First-principles data

crystal  space group  case  theory  remark  result  expt.
ordered Mg₀.₂Zn₀.₈O  No. 82  (100) face, t_film = 10.8 Å  DFT (PBE)  -  ionization potential 5.76 eV  -
MgPt₂Al  No. 4  (001) face, t_film = 10.0 Å  r2SCAN meta-GGA  -  work function 4.02 eV  -
ReRu  No. 156  Pt-on-Ru substitution (site 3 of 5), doped with 20% platinum  DFT (PBEsol)  -  density of states within about 0.4 eV of the Fermi level 0.802 states/eV per atom  -
ordered GaTe₀.₅Se₀.₅  No. 160  isolated sheet, 2 monolayers  DFT-LDA  -  computed smallest direct gap 0.923 eV  GaTe0.5Se0.5 (alloy, monoclinic, C2/m): band gap 1.8 eV (nanostructure, photoluminescence)
RbTl₃Ga₄Se₄Te₄  No. 21  -  MACE-MPA-0 (machine-learned potential)  -  highest zone-centre vibration of the computed cell 235.5 cm⁻¹; energy of mixing from TlGaSeTe and RbGaSeTe in the Fmmm structure 1.692 meV/atom  -
MoWCr2Si8  P-1  -  DFT (PBEsol)  -  formation energy -0.48 eV/atom  -
Nb₄Ta₂C₃  No. 12  -  DFT (PBE)  -  shortest distance between two atoms 2.193 Å  -
Ga₂AlAsSb₂  No. 44  (100) face, t_film = 4.3 Å  WC  -  ionization potential 4.83 eV  -
MgCdCr₄Se₈  No. 216  -  DFT (PBEsol)  -  density 5.381 g/cm³; mean distance to the nearest neighbour 2.523 Å; lattice constant a 10.64 Å; mean distance from Cd to its 4 nearest neighbours 2.589 Å; mean distance from Mg to its 4 nearest neighbours 2.553 Å  -
wurtzite InN  P63mc  (11-20) surface, 7.2 Å film  DFT (PBE)  -  ionization potential 5.35 eV  -
zircon LuVO₄  -  (110) face, t_film = 5.0 Å  r2SCAN+rVV10  -  ionization potential 7.93 eV  -
low quartz (SiO₂)  -  Al-on-Si substitution, 1 of 9 replaced  DFT (PBEsol)  -  computed widest gap near the Fermi level 5.424 eV; computed gap between filled and empty levels 0.000 eV  undoped SiO2 (quartz, P3121): band gap 9.0 eV (approximate)
Zr2Sn2S4Te3Se  -  sheet  WC  doubtful: it includes the strain energy of another functional's geometry  energy of mixing from ZrSnS2Se2 and ZrSnS2Te2 as such sheets 1.128 meV/atom  -
TaSi₄C₅  No. 156  -  DFT-LDA  -  density of states within about 0.4 eV of the Fermi level 0.223 states/eV per atom  -
ordered AlP₀.₄As₀.₆  No. 119  (100) face, t_film = 4.0 Å  HSE06 hybrid DFT  -  ionization potential 6.23 eV  -
ZnSnO3  C2/m  (001) surface, 12.0 Å film  optB88-vdW  doubtful: it includes the strain energy of another functional's geometry  surface energy 0.89 J/m2  -
Al₆AsP₅  No. 157  -  HSE06 hybrid DFT  doubtful: it includes the strain energy of another functional's geometry  energy of mixing from AlP and AlAs in the P63mc structure 2.166 meV/atom  -
Hf2GeSiO8  I-4  neutral Si-on-Hf antisite (site 2 of 2), 24-atom cell  DFT (PBE)  -  mean outward shift of the defect site's first shell of neighbours -0.039 Å; largest shift of a host atom 0.355 Å  -
ordered PbS₀.₅Se₀.₅  No. 156  -  HSE06 hybrid DFT  -  computed band gap 1.65 eV  PbS0.5Se0.5 (alloy, Fm-3m): band gap 0.33 eV (300 K)
LiPdAgIn  No. 216  -  MACE-MPA-0 (machine-learned potential)  -  formation energy -0.40 eV/atom  -
Au3In  Pmmn  (100) surface, 9.4 Å film  DFT (PBEsol)  -  surface energy 0.87 J/m2  -
rock-salt YN  No. 225  (001) face, t_film = 4.9 Å  DFT (PBE)  -  mean distance to the nearest neighbour 2.267 Å; distance between the film's outermost nuclei 2.330 Å; shortest distance between two atoms 2.267 Å  -
β-Ga₂O₃  No. 12  (100) face, t_film = 11.9 Å  PBEsol+D3(BJ)  -  electron affinity 4.93 eV  electron affinity 4 eV (single crystal, (100) face, photoemission spectroscopy)
TaS₂  No. 166  isolated sheet, 4 monolayers  r2SCAN meta-GGA  -  density of states within about 0.2 eV of the Fermi level 0.467 states/eV per atom  -
Ru₂Si  No. 62  -  DFT (PBEsol)  -  volume 12.8 Å³/atom  -
MgBr2  -  sheet  DFT (PBEsol)  -  ionization potential 7.33 eV  -
ordered Ge₀.₂₅Si₀.₇₅  No. 160  (112̄0) face, slab thickness 7.8 Å, H-passivated  MS2  -  electron affinity 3.37 eV  -
Cu₆AsPS₈  No. 6  -  PET-OMat-S (machine-learned potential)  -  volume 18.0 Å³/atom  -
ordered In₀.₅Al₀.₅N  No. 156  (112̄0) face, t_film = 5.0 Å  DFT (PBEsol)  -  surface energy 1.67 J/m2  -
B2 FeRh  Pm-3m  (110) surface, 6.4 Å film  optB88-vdW  -  work function 4.80 eV  -
NaLiPtH4  I-4m2  -  SevenNet-0 (machine-learned potential)  doubtful: it relaxed to a cell whose proportions differ from the given one's by over 8%  volume 12.1 Å³/atom  -
TiTaS₂Te₂  No. 12  -  PBE+D3(BJ)  -  volume 22.4 Å³/atom  -